DFT results

Compound  Symmetry  Case  experiment  Functional  Remark  Result
CsSbSe₂  P2₁/c  -  -  PBEsol  -  enthalpy of formation -0.7 eV per atom
spinel CdCr2Se4  Fd-3m  -  static permittivity 10.28 (spinel, 300 K)  revPBE+D3  D3 may have made this false  total (electronic + ionic) dielectric constant 15
CdIn₂S₄ (cadmium indium sulfide)  Fd3̄m  -  a = 10.797 Å (spinel)  vdW-DF2  -  lattice parameter a 11.292 angstrom
B27 iron monoboride  -  -  formation enthalpy -72.8 kJ/mol (orthorhombic, 298 K)  vdW-DF3-opt2  -  enthalpy of formation -0.4 eV per atom
TmNi2B2C  I4/mmm  -  a = 3.494, c = 10.613 Å (diffraction)  PBE0  -  lattice parameter a 3.480 angstrom; lattice constant c 10.320 angstrom
Ruddlesden–Popper Sr3Ti2O7  I4/mmm  -  a = 3.903 Å  RPBE  -  lattice parameter a 3.972 angstrom; lattice constant c 20.662 angstrom
natrotantite (Na₂Ta₄O₁₁)  -  -  a = 6.209, c = 36.609 Å (natrotantite)  PBE  -  lattice parameter a 6.268 angstrom; lattice constant c 37.000 angstrom
PbVO₃Cl  Pnma  geometry: r2SCAN-rVV10  band gap 2.25 eV (powder, diffuse reflectance)  DD-r2SCANH with spin-orbit coupling  -  calculated band gap 3.6 eV